DFT results

Compound  Space group  System  Method  Computed E$_g$^dir [eV]  experiment
Bi$_3$SbTe$_6$  R3m, #160  +1% biaxial strain in the (001) plane, other dimensions held  PBE+D3(BJ)  0.155  -
BP  F$\bar{4}$3m, #216  on the lattice of BAs  WC  3.196  BP (F-43m): smallest direct gap 4.25 eV (film, photo- and electroreflectance)